DFT results

formula & symmetry & case & functional & remark & result & experiment \\
\hline
hexagonal PuIn2 & P6/mmm & - & PBEsol & not the ground state; doubtful & lattice constant c 3.197 Å & - \\
Ba2IrO4 & I4/mmm & +1.6% biaxial strain in the (100) plane & r²SCAN & - & lattice constant c 13.57 Å; density 8.054 g/cm³; mean distance to the nearest neighbour 2.235 Å; shortest distance from Ir to its first shell of neighbours 1.980 Å; longest distance from Ir to its first shell of neighbours 2.074 Å; strain normal to the (100) plane -1.254 % & unstrained Ba2IrO4 (K2NiF4-type layered perovskite, tetragonal, I4/mmm): a = 4.03, c = 13.333 Å \\
β-GaS & P63/mmc & -0.75% uniaxial strain along [11-20] & HSE06+D3 & - & lattice constant c 15.86 Å; density 3.853 g/cm³; mean distance to the nearest neighbour 2.323 Å; shortest distance from S to its first shell of neighbours 2.323 Å; longest distance from S to its first shell of neighbours 2.328 Å; mean transverse strain 0.291 % & unstrained GaS (P63/mmc): a = 3.587, c = 15.492 Å (quoted experimental value); unstrained GaS (hexagonal (lamellar), P63/mmc): density 3.86 g/cm³ \\
NiAs-type ScTe & - & (10-10)-plane biaxial strain: -1% & r²SCAN & - & lattice constant c 6.861 Å; density 5.620 g/cm³; mean distance to the nearest neighbour 2.940 Å; shortest distance from Te to its first shell of neighbours 2.940 Å; longest distance from Te to its first shell of neighbours 2.951 Å; strain normal to the (10-10) plane 1.029 % & unstrained ScTe (NiAs type, P63/mmc): a = 4.12, c = 6.748 Å; unstrained ScTe (hexagonal, P63/mmc): density 5.65 g/cm³ (298 K) \\
rhombohedral WPtNi2Al4 & R3m & +0.75% [11-20] uniaxial strain & r²SCAN & - & lattice constant c 20.88 Å; density 9.413 g/cm³; mean distance to the nearest neighbour 2.514 Å; shortest distance from W to its first shell of neighbours 2.592 Å; longest distance from W to its first shell of neighbours 3.043 Å; mean transverse strain -0.265 % & - \\
hexagonal Zr4ZnC2Bi & P-6m2 & (10-10)-plane biaxial strain: -2% & r²SCAN & - & lattice constant c 14.10 Å; density 7.877 g/cm³; mean distance to the nearest neighbour 2.471 Å; shortest distance from Bi to its first shell of neighbours 3.092 Å; longest distance from Bi to its first shell of neighbours 3.415 Å; strain normal to the (10-10) plane 1.536 % & - \\
alpha-cristobalite GeO2 & P41212 & +0.8% biaxial strain in the (100) plane & HSE06 & - & lattice constant c 7.276 Å; density 3.655 g/cm³; mean distance to the nearest neighbour 1.736 Å; shortest distance from Ge to its first shell of neighbours 1.736 Å; longest distance from Ge to its first shell of neighbours 1.739 Å; strain normal to the (100) plane -0.176 % & unstrained GeO2 (phase not stated): density 4.28 g/cm³; unstrained GeO2 (α-cristobalite type, P41212): a = 4.99, c = 7.06 Å \\
tetragonal BaMn2As2 & I4/mmm & (100)-plane biaxial strain: -1% & PBEsol & - & lattice constant c 12.89 Å; density 6.388 g/cm³; mean distance to the nearest neighbour 2.624 Å; shortest distance from Ba to its first shell of neighbours 3.366 Å; longest distance from Ba to its first shell of neighbours 4.034 Å; strain normal to the (100) plane 0.607 % & unstrained BaMn2As2 (tetragonal ThCr2Si2-type, I4/mmm): a = 4.169, c = 13.473 Å (single crystal, 293 K, single-crystal x-ray diffraction) \\
rhombohedral KAg2PCl6 & R3 & - & r2SCAN+D3(BJ) & doubtful & lattice constant c 19.96 Å & - \\
hexagonal Mg3La3NiPd2 & P-62m & (10-10)-plane biaxial strain: -1% & r²SCAN & - & lattice constant c 4.091 Å; density 6.016 g/cm³; mean distance to the nearest neighbour 2.896 Å; shortest distance from La to its first shell of neighbours 3.070 Å; longest distance from La to its first shell of neighbours 3.450 Å; strain normal to the (10-10) plane 1.269 % & - \\
tetragonal USb2 & P4/nmm & +1.5% [100] uniaxial strain & PBEsol & - & lattice constant c 8.494 Å; density 10.38 g/cm³; mean distance to the nearest neighbour 3.054 Å; shortest distance from Sb to its first shell of neighbours 3.012 Å; longest distance from Sb to its first shell of neighbours 3.217 Å; mean transverse strain -0.609 % & unstrained USb2 (Fe2As type, P4/nmm): a = 4.27, c = 8.75 Å (x-ray diffraction); unstrained USb2 (tetragonal, P4/nmm): density 10.04 g/cm³ \\
PuGe2 & P6/mmm & - & PBEsol & not the ground state; doubtful & lattice constant c 3.775 Å & - \\
YRu3Si2 & P6/mmm & +1% biaxial strain in the (10-10) plane & r²SCAN & - & lattice constant c 3.634 Å; density 7.690 g/cm³; mean distance to the nearest neighbour 2.543 Å; shortest distance from Si to its first shell of neighbours 2.415 Å; longest distance from Si to its first shell of neighbours 2.425 Å; strain normal to the (10-10) plane -0.944 % & - \\
tetragonal HfPd2In & P4/mmm & +0.75% [100] uniaxial strain & r²SCAN & - & lattice constant c 6.378 Å; density 11.59 g/cm³; mean distance to the nearest neighbour 2.833 Å; shortest distance from In to its first shell of neighbours 2.946 Å; longest distance from In to its first shell of neighbours 3.392 Å; mean transverse strain -0.303 % & - \\
C40 NbSi2 & P6_222 & (10-10)-plane biaxial strain: +3% & r²SCAN & - & lattice constant c 6.773 Å; density 5.406 g/cm³; mean distance to the nearest neighbour 2.635 Å; shortest distance from Nb to its first shell of neighbours 2.666 Å; longest distance from Nb to its first shell of neighbours 2.891 Å; strain normal to the (10-10) plane -1.042 % & unstrained NbSi2 (C40, P6222): density 5.66 g/cm³; unstrained NbSi2 (CrSi2 type, P6222): a = 4.791, c = 6.588 Å \\
rhombohedral NbS2 & R-3m & -2% [11-20] uniaxial strain & r2SCAN+D3(BJ) & - & lattice constant c 18.19 Å; density 4.439 g/cm³; mean distance to the nearest neighbour 2.465 Å; shortest distance from S to its first shell of neighbours 2.465 Å; longest distance from S to its first shell of neighbours 2.474 Å; mean transverse strain 0.418 % & unstrained NbS2 (R3m): density 4.54 g/cm³ \\
V2AlC MAX phase & P6_3/mmc & (10-10)-plane biaxial strain: +2.25% & r²SCAN & - & lattice constant c 13.41 Å; density 4.788 g/cm³; mean distance to the nearest neighbour 2.200 Å; shortest distance from V to its first shell of neighbours 2.008 Å; longest distance from V to its first shell of neighbours 2.034 Å; strain normal to the (10-10) plane -1.240 % & unstrained V2AlC (P63/mmc): a = 2.91, c = 13.14 Å (powder, XRD), density 4.81 g/cm³ (polycrystal) \\
tetragonal ZnRhSi2 & P4/nmm & +4.5% [010] uniaxial strain & r²SCAN & - & lattice constant c 9.116 Å; density 6.348 g/cm³; mean distance to the nearest neighbour 2.441 Å; shortest distance from Rh to its first shell of neighbours 2.385 Å; longest distance from Rh to its first shell of neighbours 2.721 Å; mean transverse strain -1.620 % & - \\
HfMo2S8 & P-3m1 & - & HSE06+D3 & doubtful: two programs disagree under rVV10 & lattice constant c 6.528 Å & - \\
tetragonal La4Pb2O & I4/mmm & -2.4% [100] uniaxial strain & r²SCAN & - & lattice constant c 18.25 Å; density 7.752 g/cm³; mean distance to the nearest neighbour 2.903 Å; shortest distance from La to its first shell of neighbours 2.373 Å; longest distance from La to its first shell of neighbours 4.047 Å; mean transverse strain 0.858 % & - \\
Si5GeSn4 & R3m & -0.5% biaxial strain in the (10-10) plane & r²SCAN & - & lattice constant c 50.97 Å; density 4.432 g/cm³; mean distance to the nearest neighbour 2.444 Å; shortest distance from Sn to its first shell of neighbours 2.573 Å; longest distance from Sn to its first shell of neighbours 2.821 Å; strain normal to the (10-10) plane 0.280 % & - \\
rhombohedral Ti8SiC3 & R-3m & (10-10)-plane biaxial strain: +2.4% & r²SCAN & - & lattice constant c 16.52 Å; density 4.026 g/cm³; mean distance to the nearest neighbour 2.134 Å; shortest distance from C to its first shell of neighbours 2.090 Å; longest distance from C to its first shell of neighbours 2.175 Å; strain normal to the (10-10) plane -1.292 % & - \\
BaRhO6I & P312 & - & HSE06 & - & lattice constant c 5.788 Å; density 5.659 g/cm³; shortest distance from Ba to its first shell of neighbours 2.671 Å; longest distance from Ba to its first shell of neighbours 2.671 Å & - \\
rhombohedral P4Se3 & R-3m & - & r2SCAN+rVV10 & doubtful: two programs disagree under rev-vdW-DF2 & lattice constant c 39.98 Å & - \\